[EAM (force field)] WTa2Al (#131) (remark: doubtful: the cell is unstable against strain in DFT): compression modulus = 191 GPa
[PET-OMAD-S (machine-learned potential)] IrAsTe (#198): compression modulus = 142 GPa
[PBEsol] barium silicide (#212): compression modulus = 59 GPa; vs expt.: BaSi2 (Pnma): bulk modulus = 27.94 GPa (powder, high-pressure X-ray diffraction)
[MACE-MPA-0 (machine-learned potential)] V4AuC2S (#187): compression modulus = 181 GPa
[PET-MAD-S 1.6 (machine-learned potential)] LiAgAl2S4 (#82): compression modulus = 54 GPa
[rVV10] BaSb2Te4 (#166): compression modulus = 34 GPa
[PBEsol] Mg4Pt3AuAl2 (#5): compression modulus = 105 GPa
[PET-OMat-S (machine-learned potential)] Sc3Cu2Zn (P4/mmm): compression modulus = 79 GPa
[r2SCAN] Al2H5F (#5): compression modulus = 38 GPa
[PBEsol] CaSnTe2 (#123): compression modulus = 45 GPa
[r2SCAN] BaSeWO6 (#143): compression modulus = 49 GPa
[PBEsol] KCuAgBiCl6 (#146): compression modulus = 13 GPa
[PET-MAD-S 1.6 (machine-learned potential)] Li2HfP2 (#164): compression modulus = 69 GPa
[SevenNet-l3i5 (machine-learned potential)] Ta8CoSi3 (#89): compression modulus = 210 GPa
[PBEsol] ordered AlAs0.8Sb0.2 (#44): compression modulus = 68 GPa
[EAM (force field)] ZrPtAl (#194): compression modulus = 127 GPa
[r2SCAN+rVV10] SnCdSeTe (#31): compression modulus = 48 GPa
[PBEsol] CaPd2P4 (#139): compression modulus = 108 GPa
[HSE06+D3(BJ)] As4Te3SeCl4 (#1): compression modulus = 22 GPa
[PBEsol] Lu2SiSe (R-3m): compression modulus = 75 GPa
[PET-OMAD-S (machine-learned potential)] Y6Zn4GaSn (#12): compression modulus = 62 GPa
[HSE06+D3(BJ)] TiZrSnS6 (#8): compression modulus = 45 GPa
[vdW-DF] RbScSe2 (#166): compression modulus = 40 GPa
[HISS] Ti2VMo2 (R-3m): compression modulus = 196 GPa